{"formula": "Ba2FeGe2O7", "sg": "P-421m", "measured": "a = 8.475, c = 5.496 Å (melilite type, X-ray diffraction)", "xc": "r2SCAN", "lattice constant a [Å]": 8.513, "lattice constant c [Å]": 5.482}
{"formula": "Au₃InSbBi", "sg": "P2₁/m", "xc": "PBEsol", "lattice constant a [Å]": 7.400, "lattice constant b [Å]": 4.089, "lattice constant c [Å]": 8.852, "density [g/cm³]": 12.86, "mean distance to the nearest neighbour [Å]": 2.815, "β of the conventional cell [°]": 91.70}
{"formula": "ordered Mg₀.₁₂₅Zn₀.₈₇₅S₀.₁₂₅Se₀.₈₇₅", "sg": "Cm", "case": "Cu dopant on a Zn site (site 5 of 5), 7.14% Cu", "xc": "r2SCAN", "lattice constant a [Å]": 11.26, "lattice constant b [Å]": 7.998, "lattice constant c [Å]": 9.783, "mean distance from the doped site to its 4 nearest neighbours [Å]": 2.394, "change in volume per atom [%]": -0.603}
{"formula": "Ta₂PdSe₆", "sg": "C2/m", "case": "Bi dopant on a Se site (site 2 of 3), 1 in 18", "xc": "r²SCAN+D3(BJ)", "lattice constant a [Å]": 12.78, "lattice constant b [Å]": 3.363, "lattice constant c [Å]": 10.74, "mean distance from the doped site to its 3 nearest neighbours [Å]": 2.873, "change in volume per atom [%]": 1.933}
{"formula": "IrSnSe", "sg": "P21/c", "case": "Al substituting for Sn, 1 in 12", "xc": "r2SCAN", "lattice constant a [Å]": 6.411, "lattice constant b [Å]": 6.370, "lattice constant c [Å]": 6.444, "mean distance from the doped site to its 4 nearest neighbours [Å]": 2.626, "change in volume per atom [%]": -0.803}
{"formula": "Y₂PtNi₃Si₄", "sg": "P4̄m2", "case": "Bi dopant on a Si site (site 1 of 3), 1 in 16", "xc": "r2SCAN", "lattice constant a [Å]": 4.009, "lattice constant c [Å]": 9.684, "mean distance from the doped site to its 4 nearest neighbours [Å]": 2.481, "change in volume per atom [%]": 2.558}
{"formula": "ZnInSiN₃", "sg": "Cc", "xc": "PBEsol", "lattice constant a [Å]": 9.721, "lattice constant b [Å]": 5.626, "lattice constant c [Å]": 5.177, "density [g/cm³]": 5.872, "mean distance to the nearest neighbour [Å]": 1.848, "β of the conventional cell [°]": 90.07}
{"formula": "Ti3AlC", "sg": "Pm-3m", "case": "Si substituting for C, 1 in 8", "xc": "r2SCAN", "lattice constant a [Å]": 4.217, "mean distance from the doped site to its 6 nearest neighbours [Å]": 2.249, "change in volume per atom [%]": 3.654}
{"formula": "CrIr₂Rh", "sg": "I4/mmm", "xc": "PBEsol", "lattice constant a [Å]": 3.773, "lattice constant c [Å]": 7.472, "density [g/cm³]": 16.84, "mean distance to the nearest neighbour [Å]": 2.655, "shortest distance between two atoms [Å]": 2.655}
{"formula": "Sc5HfN6", "sg": "C2/m", "xc": "r2SCAN", "lattice constant a [Å]": 5.512, "lattice constant b [Å]": 9.541, "lattice constant c [Å]": 5.510, "density [g/cm³]": 5.924, "mean distance to the nearest neighbour [Å]": 2.233, "β of the conventional cell [°]": 109.5}
{"formula": "LiNbO3-type zinc metastannate", "sg": "R3c", "case": "Pd dopant on a Zn site, 1 in 8", "xc": "r2SCAN", "lattice constant a [Å]": 5.291, "lattice constant c [Å]": 14.06, "mean distance from the doped site to its 3 nearest neighbours [Å]": 2.177, "change in volume per atom [%]": 1.096}
{"formula": "AuAg₅", "sg": "P6̄2m", "xc": "r2SCAN", "lattice constant a [Å]": 5.013, "lattice constant c [Å]": 4.783, "density [g/cm³]": 11.74, "mean distance to the nearest neighbour [Å]": 2.891, "shortest distance between two atoms [Å]": 2.887}
{"formula": "ε-Fe₅Al₈", "xc": "r2SCAN", "lattice constant a [Å]": 8.776}
{"formula": "SnSi₁₁", "sg": "Pm", "xc": "r2SCAN", "lattice constant a [Å]": 6.788, "lattice constant b [Å]": 3.913, "lattice constant c [Å]": 9.583}
{"formula": "silver(III) oxide", "sg": "Fdd2", "case": "In dopant on an Ag site, 1 in 12", "xc": "r2SCAN", "lattice constant a [Å]": 10.54, "lattice constant b [Å]": 12.94, "lattice constant c [Å]": 3.687, "mean distance from the doped site to its 4 nearest neighbours [Å]": 2.148, "change in volume per atom [%]": 0.450}
{"formula": "AgNCO", "sg": "Cmcm", "measured": "a = 3.88, b = 10.752, c = 5.804 Å (crystal structure redetermination, on the paper's own axes)", "xc": "r²SCAN+D3(BJ)", "lattice constant a [Å]": 3.693, "lattice constant b [Å]": 10.93, "lattice constant c [Å]": 5.825}